{"formula": "In2Li2GeSe6", "sg": "Cc", "experiment": "a = 12.723, b = 7.453, c = 12.67 Å (single crystal, 296 K, single-crystal diffraction, on the paper's own axes)", "xc": "vdW-DF3-opt2", "lattice constant a [Å]": 12.757, "lattice constant b [Å]": 7.438, "lattice constant c [Å]": 12.728, "cell angle β [degrees]": 110.28}
{"formula": "D024 Pd3Hf", "sg": "P63/mmc", "experiment": "volume = 15.57 Å³/atom (diffraction)", "xc": "vdW-DF-cx", "volume [Å³ per atom]": 16}
{"formula": "KTP-type RbTiO5P", "xc": "vdW-DF-cx", "elastic constant C33 [GPa]": 164, "elastic constant C44 [GPa]": 54.3, "elastic constant C66 [GPa]": 44.7}
{"formula": "MgCu2-type V2Zr", "experiment": "Debye temperature = 219 K (Laves phase, calorimetric)", "xc": "vdW-DF-cx", "longitudinal speed of sound [km/s]": 5.02, "transverse speed of sound [km/s]": 1.40, "Debye temperature [K]": 188}